DFT results

In experiments on SmRh2 (Fd-3m), a = 7.537 Å (powder X-ray diffraction at room temperature). Within revPBE+D3, C15 SmRh2 is found to have a unit-cell edge length a of 7.495 angstrom.